Computed values

1. Ca4Zr3Ta2F30 (C2/m): PBE0 magnetic moment 0.00 μB/atom
2. CuCrO<sub>2</sub> (No. 194): r²SCAN lead of parallel spins with both orders on one structure -27.1 meV per magnetic atom, change of the lead of parallel spins for each 1% more volume 5.33 meV per magnetic atom, excess volume of parallel spins over the opposed order 1.12 %, size of the moments with parallel spins over that in the opposed order 1.02, size of the change in the lead of parallel spins for 1% more volume 5.33 meV per magnetic atom, size of the change of volume that would bring the two orders level 3.2 %
3. VO(OH) (No. 29): r2SCAN+rVV10 volume 8.2 Å³/atom
4. RbTcF<sub>4</sub> (No. 15): r2SCAN+rVV10 formation energy -2.53 eV/atom
5. LiScW2O8 (P2): r²SCAN volume 11.3 Å³/atom
6. rhombohedral CdTiO<sub>3</sub>: r²SCAN calculated least direct gap 3.60 eV [experiment: CdTiO3 (R-3): band gap = 4.0 eV (film, 151.04 nm, UV-Vis transmission)]
7. LiBO2 (I-42d): r²SCAN formation energy -2.55 eV/atom [experiment: LiBO2 (P21/c): formation enthalpy = -1032.2 kJ/mol (298.15 K)]
8. CsRb<sub>3</sub>Cl<sub>4</sub> (No. 229): r2SCAN+rVV10 density 3.59 g/cm³, energy above competing phases 11 meV/atom, cohesive energy 3.35 eV/atom
9. Rb2AgVS4 (Fddd): GGA-PBE volume 29.8 Å³/atom [experiment: volume = 28.16 Å³/atom (diffraction)]
10. tetragonal CrB (I41/amd): r²SCAN shear modulus 243 GPa, Young's modulus 562 GPa
11. MnScTiO<sub>4</sub> (No. 12): r2SCAN+U volume 12.0 Å³/atom
12. Li2MnSiO4 (P21): r2SCAN+U formation energy -2.61 eV/atom
13. Na<sub>3</sub>Os<sub>4</sub>O<sub>12</sub> (No. 166): r²SCAN formation energy -1.32 eV/atom
14. NaMoReO6 (P4/nmm): GGA-PBE bulk modulus 215 GPa
15. SrHgO<sub>2</sub> (No. 166): r2SCAN+rVV10 magnetic moment 0.00 μB/atom
16. KSi<sub>2</sub>BS<sub>6</sub> (No. 1), wavelength: 1550: at 1550 nm, r2SCAN carried to HSE06's gap by Miller's rule largest phase-matched effective d at 1550 nm 6.85 pm/V, phase-matched d²/n³ at 1550 nm 4.92 pm²/V², powder's d at 1550 nm 7.77 pm/V, largest d for like polarisations at 1550 nm 13.27 pm/V